First-principles data

With BEEF-vdW, we obtain for Al₂GaN₃ [Imm2] a calculated smallest valence-to-conduction band gap at the same k-point of 3.172 eV. Experimentally, Al2GaN3 (alloy, P63mc) has a band gap of 4.87 eV (film, optical transmittance and reflectance).
With SCAN, we obtain for Hf₂MoP₅Ta₂ [P6̄m2] (remark: doubtful: it includes the strain energy of another functional's geometry) a formation energy of -0.95 eV atom⁻¹.
Calculations on Mg3Cu3In [R-3m] with PET-OMat-S (machine-learned potential) yield an atomic volume of 17.9 Å3/atom.
Calculations on CuMoNbTi [F4̄3m] (+0.5% equibiaxial strain in (001)) with HSEsol yield a lowest zone-center optical phonon frequency (negative if imaginary) of 178.2 cm⁻¹.
Calculations on La4Se3SCl4 [Pm] (-1.2% biaxial strain in the (001) plane) with PET-OMat-S (machine-learned potential) yield an E_strain of 2.326 meV per atom and a mean in-plane stress (negative in compression) of -1.249 GPa.
With MACE-MPA-0 (machine-learned potential), we obtain for ordered CsVTe₀.₅S₀.₅Se₂ [P1] an atomic volume of 33.8 Å3/atom.
Calculations on ordered In₀.₄Al₀.₆N [R3m] (at a pressure of 20 GPa) with DSH+SOC yield a calculated smallest valence-to-conduction band gap at the same k-point of 2.811 eV.
With PET-OMat-S+D3(BJ) (machine-learned potential), we obtain for AgCd₂GaSe₄ [I4̄2m] an isotropic shear modulus μ (Hill approximation) of 14.99 GPa, a modulus of elasticity (Hill average) of 41.05 GPa, a C11 of 65.63 GPa, a C12 of 48.17 GPa, a C13 of 46.22 GPa and a C33 of 60.58 GPa.
Calculations on TaNb3C2Sb2 [P3m1] with r2SCAN+SOC yield a formation energy of -0.47 eV atom⁻¹.
With DFT-r2SCAN, we obtain for Al₂O₆W [P3̄1m] a hole effective mass (harmonic mean over directions) of 0.820 m_e.
Calculations on ordered Zn₀.₅Cd₀.₅Se₀.₂₅S₀.₇₅ [P1] with DFT-PBEsol yield an effective mass of electrons of 0.11 m_e.
Calculations on CaAlPO [P63mc] with DFT-PBEsol yield a n∞ (orientational average) of 2.470 and a signed birefringence (nε − nω) of -0.379.